According to LAK, ferroelectric LiNbO$_{3}$ (#161) has an E$_{form}$ of -2.85 eV atom⁻¹. Experiment gives it a formation enthalpy of -1338 kJ/mol.
At the AM05 level, cubic NbFeSb (#216) shows a longitudinal sound velocity of 5.85 km s⁻¹, a transverse speed of sound of 3.16 km s⁻¹ and a characteristic Debye temperature Θ of 407 K. Experimentally, it has a Debye temperature of 375 K (polycrystal, calorimetric, C/T vs T² fit below 11 K).
At the vdW-DF-cx level, WCl4 (C2/m) shows a V/N of 23.4 Å³/atom.
At the PBE level, GdPdBi (F-43m) shows an orientation-averaged shear modulus G of 34.9 GPa, a tensile modulus (isotropic) of 90.5 GPa, an isotropic Poisson ratio ν of 0.298, an elastic stiffness constant C$_{11}$ of 121 GPa, an elastic stiffness constant C$_{12}$ of 51.7 GPa and an elastic stiffness constant C$_{13}$ of 51.7 GPa. In experiments on it, the Young's modulus is 102 GPa (half-Heusler, polycrystal, PEM).
According to rVV10, rock-salt TiC (#225) has an elastic stiffness constant C$_{33}$ of 495 GPa, an elastic stiffness constant C$_{44}$ of 166 GPa and an elastic stiffness constant C$_{66}$ of 166 GPa. In experiments on it, the C44 is 180.9 GPa (single crystal, 298 K).
According to BLYP, SmPd2Al3 (P6/mmm, No. 191) has a lattice constant a of 5.532 Å and a cell length c of 4.263 Å. Experimentally, it has a = 5.413, c = 4.2 Å (diffraction).
According to RPBE, orthorhombic Fe$_{4}$O$_{5}$ (#63) has a theoretical VBM–CBM gap of 0.00 eV.
At the r²SCAN0 level, B6O (R-3m) shows a lattice constant a of 5.350 Å and a cell length c of 12.236 Å. When it is measured, a = 5.386, c = 12.319 Å (diffraction).
At the PBE+D3 level, lead hexaferrite (PbFe$_{12}$O$_{19}$) (remark: D3 may have made this false) shows a V/N of 10.5 Å³/atom. In experiments on PbFe12O19 (P63/mmc), the volume is 10.44 Å³/atom (diffraction).
At the HSEsol level, cubic BaZrO3 (Pm-3m) shows a theoretical smallest direct band-gap energy E$_{g}$,dir of 4.94 eV. In the lab, BaZrO3 (Pm-3m) shows a smallest direct gap of 4.89 eV (cubic perovskite, UV-visible transmittance).
According to r²SCAN+D3, CsCl-type TmZn has a lattice constant a of 3.466 Å. As measured, TmZn (Pm-3m) has a = 3.514 Å (diffraction).
At the PBE0 level, X2-Y$_{2}$SiO$_{5}$ shows an E$_{form}$ of -3.53 eV atom⁻¹. Measurements on Y2SiO5 (C2/c) find a formation enthalpy of -2868 kJ/mol (high-temperature drop solution calorimetry).